Si4C3Ge (P3m1)
functional: rev-vdW-DF2
a: 3.047 Å
c lattice constant: 13.29 Å
ρ: 3.434 g/cm³
mean nearest-neighbour distance: 1.957 Å

Al4TeSeS2, 2D sheet
functional: WC
remark: doubtful
ionization potential: 5.1 eV

CuSbBr4 (P2/m)
functional: vdW-DF2
remark: doubtful
hole conductivity effective mass (directional harmonic mean): 1.503 m0

Ti5NbC3N3 (Cm), -2.4% uniaxial strain along [100], other dimensions held
functional: rev-vdW-DF2
electronic DOS in a window of about ±0.4 eV centered on the Fermi energy: 0.331 states/eV per atom

AsGe2BiSe5 (P3m1), on the lattice of SbGe2BiSe5
functional: HSEsol
remark: doubtful: the step to a band edge, which was taken from another method's bands, may not hold here
calculated E_g (direct): 0.319 eV

δ-Ni2Al3
functional: PBE
electronic DOS in a window of about ±0.2 eV centered on the Fermi energy: 0.269 states/eV per atom
polarization-averaged intraband plasma energy: 5.333 eV
bare in-plane plasma frequency ω_p,ab: 5.681 eV
free-carrier plasma energy in the c direction: 4.557 eV
product of resistivity and electron mean free path, averaged over directions: 13.48 10⁻¹⁶ Ω m²
basal-plane resistivity scaling figure of merit (ρ_0λ): 11.94 10⁻¹⁶ Ω m²

hcp Ta (P63/mmc)
functional: rev-vdW-DF2
electronic DOS in a window of about ±0.2 eV centered on the Fermi energy: 1.258 states/eV per atom
⟨v_F⟩: 5.067 10⁵ m/s

scandium gallium nitride (ScGaN2) (R-3m), -1% biaxial strain in the (0001) plane
functional: PBE
lowest ω_opt(Γ) (< 0 if imaginary): 129.7 cm^-1
orientationally averaged electronic relative permittivity ε_r,∞: 8.978

lithium gallate (P41212)
functional: RPBE
volume per atom: 12 Å³ per atom
measured: LiGaO2 (Pna21): volume = 10.75 Å³/atom (diffraction)

NaCl-type zinc selenide
functional: MACE-MPA-0 (machine-learned potential)
volume per atom: 19 Å³ per atom
measured: ZnSe (F-43m): volume = 22.76 Å³/atom (diffraction)

intermetallic MnFe2 (P-3m1), -4.5% biaxial strain in the (0001) plane
functional: LDA
a: 2.293 Å
c lattice constant: 6.026 Å
ρ: 10.09 g/cm³
mean nearest-neighbour distance: 2.293 Å
minimum first-shell distance around Mn: 2.293 Å
longest center-to-vertex distance in the Mn coordination polyhedron: 2.408 Å

Li2AgAl3O6 (C2/m)
functional: PBE
ρ: 4.360 g/cm³
mean nearest-neighbour distance: 2.002 Å
a: 10.66 Å
b: 2.874 Å
c lattice constant: 8.522 Å
β angle of the conventional unit cell: 119.3 °